Computed values

## trigonal Hf2Zr2CN3 (P-3m1)
SevenNet-0 (machine-learned potential) results
volume: 12.2 Å³ per atom

## MnCo2Al (Fm-3m), +1.6% biaxial strain in the (001) plane
PBEsol+DMFT results
largest lasting moment of a d shell in the paramagnet: 3.245 μB
largest instantaneous moment of a d shell: 3.467 μB

## rhombohedral Pb3Si5Ge8 (R3m)
r²SCAN results
energy of formation: 0.19 eV per atom

## rhombohedral NaFe2IO6 (R3)
PBEsol results
bulk modulus: 73 GPa

## monoclinic Na5InO4 (P2/m)
r2SCAN+rVV10 results
mean electron mass: 0.30 electron masses

## Hf2O (P42/mnm)
PBEsol results
volume: 15.1 Å³ per atom

## cubic TiIrBi (F-43m), on the lattice of TiCoBi
TPSSh results
calculated band gap: 1.60 eV

## tetragonal VCu2Pd (I4/mmm)
SevenNet-0 (machine-learned potential) results
energy of formation: -0.07 eV per atom

## monoclinic ZrTiTe4Br4 (C2)
r2SCAN+D3(BJ) results
energy of formation: -1.08 eV per atom

## tetragonal AgMn2GaSe4 (I-42m)
PBEsol+DMFT results
remark: not the ground state
largest lasting moment of a d shell in the paramagnet: 4.805 μB
largest instantaneous moment of a d shell: 4.825 μB

## trigonal AlB2N3 (P3m1), +1% uniaxial strain along [11-20], other dimensions held
PBEsol results
energy relative to the unstrained cell: 1.213 meV/atom
uniaxial stress, positive in tension: 5.372 GPa

## tetragonal K2BaTa2O7 (I4/mmm)
LDA results
calculated band gap: 1.96 eV

## orthorhombic GeHfO4 (Cmmm)
PET-OMAD-S+D3(BJ) (machine-learned potential) results
shear modulus (Hill average): 111.0 GPa
Young's modulus (Hill average): 286.8 GPa
Poisson's ratio (Hill average): 0.292
longitudinal speed of sound in a polycrystal: 6.834 km/s
transverse speed of sound in a polycrystal: 3.705 km/s
elastic Debye temperature: 557.1 K

## monoclinic PbH4 (C2/c), at 8 GPa
r2SCAN+rVV10 results
remark: without LO-TO splitting
top optical phonon: 4241 cm⁻¹

## tetragonal B2AsBi (P-4m2)
LDA results
volume: 16.2 Å³ per atom

## cubic magnesium sulfide (F-43m)
r²SCAN results
volume: 22.7 Å³ per atom
measured: MgS (Fm-3m): volume 17.61 Å³/atom (diffraction)